First-principles data

We ran HSE06 on Ag$_{3}$NbTe$_{4}$ (P-43m, cubic) and found that its calculated minimum direct band gap is 2.02 eV. When trigonal HfMo$_{2}$O$_{8}$ (P-31c, trigonal) is calculated with HSE06, the calculated minimum direct band gap is 4.76 eV and the calculated band gap with SOC is 4.60 eV. We ran r2SCAN+rVV10 on ScInS$_{3}$ (P3m1, trigonal) and found that its calculated minimum direct band gap is 1.81 eV. We ran HSE06 on GaAl3O6 (Cm) and found that its calculated minimum direct band gap is 4.78 eV. When GaAl3O6 (alloy, R-3c) is measured, the band gap is 7.88 eV (film, XPS energy-loss onset). We ran HSEsol on KLaMgTeO6 (I-4) and found that its calculated minimum direct band gap is 4.86 eV, its calculated band gap with SOC is 4.86 eV, its crystal density is 5.85 g/cm3 and its E$_{hull}$ (compound itself excluded from the hull) is 0 meV per atom. We ran HSE06+D3 on LiMgZnGaTe$_{4}$ (I-4, tetragonal) and found that its calculated minimum direct band gap is 2.55 eV, its calculated band gap with SOC is 2.18 eV, its crystal density is 4.89 g/cm3 and its E$_{hull}$ (compound itself excluded from the hull) is 26 meV per atom. We ran HSE06 on Mg$_{2}$RuBr$_{6}$ (R-3, rhombohedral) and found that its calculated minimum direct band gap is 3.35 eV and its calculated band gap with SOC is 3.30 eV. We ran r2SCAN on Li5GaGe2O8 (P21) and found that its calculated minimum direct band gap is 3.86 eV.